DFT results

| Compound | Space group | System | experiment | Theory | Remark | Result |
|---|---|---|---|---|---|---|
| TiNbGaAl | Pmmm, no. 47 | ε_biax = +2% in the (100) plane, all other strains zero | - | HSE | - | average Fermi velocity 6.128 10⁵ m/s; strain energy per atom 11.98 meV per atom; mean in-plane stress σ∥ (positive = tensile) 5.608 GPa |
| YMnIr₂Al | I-4m2, no. 119 | - | - | GGA-PBEsol | not the ground state; without LO-TO splitting | highest-frequency Γ mode without LO–TO splitting 328 cm-1 |
| Cs3Rb3Cl2Br4 | C2 | - | - | HSE | - | calculated band-gap energy 5.5 eV |
| Cs₂MgH₄ | I4/mmm, no. 139 | uniaxial ε_[100] = +1.6%, ε⊥ = 0 | - | GGA-PBEsol | without LO-TO splitting | highest-frequency Γ mode without LO–TO splitting 1030 cm-1 |
| Rb₂GaF₅ | P4/mmm, no. 123 | lattice fixed to that of K₂GaF₅ | - | HISS | - | calculated lowest direct bandgap 9.415 eV |
| Sn₂TiSe₄Te₂ | C2/m, no. 12 | under an applied pressure of 6 GPa | - | rVV10 | without LO-TO splitting | highest-frequency Γ mode without LO–TO splitting 254 cm-1 |
| Al₂LaInSi | I4mm, no. 107 | - | - | PET-OMat-S (machine-learned potential) | doubtful: it relaxed to a cell whose proportions differ from the given one's by over 8% | bulk modulus B0 64 GPa |
| NbZn₂ | Immm, no. 71 | lattice fixed to that of NbPd₂ | - | HSE | - | calculated band-gap energy 0.0 eV |
| HfCr₂N | P4/nmm, no. 129 | - | - | PBEsol+DMFT | - | largest long-lived d-shell local moment in the paramagnetic state 0.321 μ_B; maximum equal-time d-shell moment 2.048 μ_B; ratio of the quasiparticle effective mass to the band mass 1.426 |
| NaBiS2 | R-3m | - | - | MACE-MPA-0 (machine-learned potential) | - | lowest ω_opt(Γ) (< 0 if imaginary) 89.33 cm-1 |
| MgLa2SiO6 | R-3 | - | - | GGA-PBEsol | doubtful: two programs disagree under PBEsol | elastic-constant Debye temperature TD 485.1 K |
| La₃ZnIn₂ | P4/mmm, no. 123 | - | - | HSE | - | average volume per atom 30 A^3/atom |
| Rb₂KAlF₆ | P-3m1, no. 164 | - | - | GGA-PBEsol | - | elastic stiffness coefficient c33 53.42 GPa; elastic stiffness coefficient c44 5.91 GPa; VRH Poisson's ratio 0.220; polycrystalline longitudinal sound velocity 3.062 km s⁻¹; polycrystalline transverse sound velocity 1.835 km s⁻¹; elastic-constant Debye temperature TD 220.8 K |
| Pd5Au2Cu | I4/mmm | - | - | BEEF-vdW | - | average volume per atom 16 A^3/atom |
| ordered Cd₀.₂₅Mg₀.₇₅Se₀.₅S₀.₂₅Te₀.₂₅ | Cm, no. 8 | - | - | r²SCAN | - | calculated lowest direct bandgap 2.150 eV |
| AuCu2Sn | I-4m2 | - | - | GGA-PBEsol | - | near-Fermi-level density of states (DOS, window half-width ≈ 0.2 eV) 0.275 states/eV per atom; G_VRH 22.36 GPa; polycrystalline Young's modulus (Hill) 63.42 GPa; elastic stiffness coefficient c11 148.8 GPa; elastic stiffness coefficient c12 122.2 GPa; elastic stiffness coefficient c13 113.5 GPa |
| SrInSnH | P3m1, no. 156 | - | - | r²SCAN | - | hole conductivity effective mass (directional harmonic mean) 0.093 m_e |
| TaRu₃Ge₂ | P4/mmm, no. 123 | +1.6% [001] uniaxial strain | - | PET-OMat-S (machine-learned potential) | - | average volume per atom 15 A^3/atom |
| KGaC₂O₆ | R-3, no. 148 | - | - | r²SCAN | - | E_f -1.8 eV/atom |
| Li₂GaVO₄ | I-4, no. 82 | - | - | GGA-PBEsol | - | elastic stiffness coefficient c44 57.79 GPa; VRH Poisson's ratio 0.325; polycrystalline longitudinal sound velocity 5.958 km s⁻¹; polycrystalline transverse sound velocity 3.032 km s⁻¹; elastic-constant Debye temperature TD 454.8 K |
| hexagonal diamond elemental silicon | P6₃/mmc, no. 194 | (10-10) biaxial strain, ε = -3% | unstrained Si (Fd-3m): volume 20.02 Å³/atom (300 K, diffraction) | PET-OMAD-S (machine-learned potential) | - | average volume per atom 19 A^3/atom |
| Y₂LaNi | P4mm, no. 99 | - | - | r2SCAN+rVV10 | - | near-Fermi-level density of states (DOS, window half-width ≈ 0.2 eV) 1.385 states/eV per atom; average Fermi velocity 2.637 10⁵ m/s |
| SrGeV₂O₈ | P-3, no. 147 | - | - | HSE06+BSE | - | binding energy of the lowest Q = 0 exciton 1.870 eV; optical gap (lowest bright exciton) 3.115 eV; n(589 nm) with excitonic effects 2.001 |
| Y4RuCo | I422 | on the lattice of Sc4RuCo | - | optB88-vdW | - | near-Fermi-level density of states (DOS, window half-width ≈ 0.2 eV) 1.079 states/eV per atom |
| InAsO₂ | R-3m, no. 166 | lattice fixed to that of InScO₂ | - | r2SCAN-L | - | calculated band-gap energy 0.0 eV |
| calcium nickel nitride (CaNiN) | P4₂/mmc, no. 131 | - | - | r2SCAN+rVV10 | - | E_f -0.8 eV/atom |
| RhIrCu₆ | P4/mmm, no. 123 | - | - | HSE | - | calculated band-gap energy 0.0 eV |
| OsTlOCl₄ | C2/m, no. 12 | - | - | r2SCAN+rVV10 | - | average volume per atom 22 A^3/atom |
| ordered Sn₀.₅Si₁.₅GeN₄ | Pm, no. 6 | - | - | HSE | - | average volume per atom 12 A^3/atom |
| CdScInO₄ | Imma, no. 74 | - | - | r²SCAN | - | calculated band-gap energy 2.5 eV |
| IrPd | P4/mmm, no. 123 | - | - | GGA-PBEsol | - | near-Fermi-level density of states (DOS, window half-width ≈ 0.2 eV) 1.207 states/eV per atom; average Fermi velocity 4.131 10⁵ m/s; G_VRH 132.1 GPa; polycrystalline Young's modulus (Hill) 344.6 GPa; elastic stiffness coefficient c11 482.2 GPa; elastic stiffness coefficient c12 178.6 GPa |
| CaIn2O4 | Fd-3m | -3.6% biaxial strain in the (001) plane | - | r²SCAN | - | strain energy per atom 14.14 meV per atom; mean in-plane stress σ∥ (positive = tensile) -4.567 GPa |